[r2SCAN+D3(BJ)] CdI2-type SiS2 [P-3m1], +6.75% shear strain between [0001] and [11-20]: electron effective mass = 0.40 m0
[r2SCAN meta-GGA] YScO3 [Pnma, #62], ε_[001] = -3%, uniaxial: median energy of optical excitations = 8.972 eV, strain energy Es = 8.006 meV per atom, stress along the uniaxial loading direction (positive for tension) = -6.553 GPa
[HISS] Cs2MnBr4 [I4/mmm] (remark: not the ground state): θD from elastic constants = 133.9 K
[optPBE-vdW] As4S5 [P21/m]: formation enthalpy = -0.23 eV atom⁻¹
[r2SCAN+D3(BJ)] AlSCl [R3m], +1.6% uniaxial strain along [11-20]: absorption edge at α = 10 μm⁻¹ = 5.546 eV, reflectance (589 nm) = 11.50 %, index of refraction n for 589 nm light = 2.026, imaginary part of the refractive index at 589 nm = 0.000, index of refraction n for 193 nm light = 3.181, imaginary part of the refractive index at 193 nm = 1.142
[rMS-RPBEl] ordered In0.75Ga0.25P0.25As0.75 [P3m1, #156], biaxial ε∥ = -0.75%, (0001) plane: atomic volume = 26.7 Å^3/atom
[HSE06+BSE] CS2 [Cmce]: binding energy of the first direct exciton = 2.819 eV, first bright exciton energy EX = 3.437 eV
[DFT (PBEsol)] Zr4PtGa [I422, #97]: formation enthalpy = -0.63 eV atom⁻¹
[HSE06+D3(BJ)] HfZrTaS6 [P3m1, #156], keeping the HfZrTaSe6 lattice: near-Fermi-level density of states (DOS, window half-width ≈ 0.2 eV) = 0.180 states/eV per atom
[r2SCAN meta-GGA] PuGa [I4/mmm, #139], ε_[110] = +2.25%, uniaxial: theoretical E_gap = 0.00 eV
[PET-MAD-S 1.6 (machine-learned potential)] NbS [P-6m2, #187]: atomic volume = 15.8 Å^3/atom; vs lab value: volume = 15.55 Å³/atom (diffraction)
[CHGNet 0.3.0 (machine-learned potential)] Ba2MnWO6 [I4/mmm] (remark: not the ground state): atomic volume = 14.5 Å^3/atom
[WC] CsKH2Br4 [I422]: theoretical E_gap = 4.38 eV
[DFT (PBEsol)] TaRh [Cmmm, #65]: avg. Fermi velocity vF = 4.343 10⁵ m/s
[DD-RSH-CAM] HfZr2SiC4 [P3m1, #156], external pressure of 2.5 GPa: theoretical E_gap = 1.26 eV
[rSCAN] V3Cr5 [P4/mmm, #123], biaxial ε∥ = +2%, (110) plane: near-Fermi-level density of states (DOS, window half-width ≈ 0.2 eV) = 0.610 states/eV per atom